DFT results

Compound & Space group & System & experiment & Theory & Remark & Result \\
\hline
AuAg$_{3}$ & No. 139 & Hg$_{\mathrm{Au}}$ defect, 1 in every 8 substituted & - & PET-MAD-S 1.6 (machine-learned potential) & - & substitution energy 0.2 eV \\
Ag$_{2}$GeS$_{3}$ & No. 8 & C$_{\mathrm{S}}$ defect (next to 2 Ag and 2 Ge), 1 in every 18 substituted & undoped Ag2GeS3 (Cmc21): band gap 2.04 eV (powder, UV-vis diffuse reflectance) & DD-RSH-CAM & - & calculated widest gap near the Fermi level 1.161 eV \\
Sc$_{6}$GeTe$_{3}$S$_{2}$ & No. 5 & - & - & PET-OMat-S (machine-learned potential) & - & transverse speed of sound in a polycrystal 2.726 km/s; elastic Debye temperature 321.1 K \\
auricupride (AuCu$_{3}$) & - & W$_{\mathrm{Cu}}$ defect, 1 in every 24 substituted & - & LDA & doubtful: it includes the strain energy of another functional's geometry & substitution energy 2.2 eV \\
Ta$_{2}$MoAlN$_{2}$ & No. 11 & V$_{\mathrm{Mo}}^{0}$ defect, supercell of 24 atoms & - & PBEsol & - & density of states within about 0.4 eV of the Fermi level 0.343 states/eV per atom \\
Ca$_{2}$Pt$_{3}$Cu & No. 166 & - & - & r2SCAN+SOC & - & density of states within about 0.4 eV of the Fermi level 0.481 states/eV per atom \\
BiGaO$_{3}$ & No. 148 & - & - & optPBE-vdW & doubtful: it includes the strain energy of another functional's geometry & energy of formation -1.6 eV per atom \\
CaMg$_{6}$Pr & No. 187 & - & - & PBEsol & - & net moment 0.4 μB per atom \\
Ti2NbNi3Cu3Al3 & Imm2 & - & - & PBEsol & - & longitudinal speed of sound in a polycrystal 6.167 km/s; transverse speed of sound in a polycrystal 3.096 km/s; elastic Debye temperature 440.1 K \\
In3Ga3Al2As8 & R3m & neutral In-on-Ga antisite (site 1 of 3), 64-atom cell & - & r2SCAN & - & calculated widest gap near the Fermi level 0.442 eV; calculated gap between filled and empty levels 0.442 eV \\
wurtzite AlN & No. 186 & Ni$_{\mathrm{Al}}$ defect, 1 in every 36 substituted & - & r2SCAN & - & calculated gap between filled and empty levels 1.540 eV \\
YbPdTl & No. 157 & Hf$_{\mathrm{Yb}}$ defect, 1 in every 9 substituted & - & PBEsol & doubtful: the average over energy may be far from the value at the Fermi level itself, and can even change the other way & density of states within about 0.4 eV of the Fermi level 3.591 states/eV per atom \\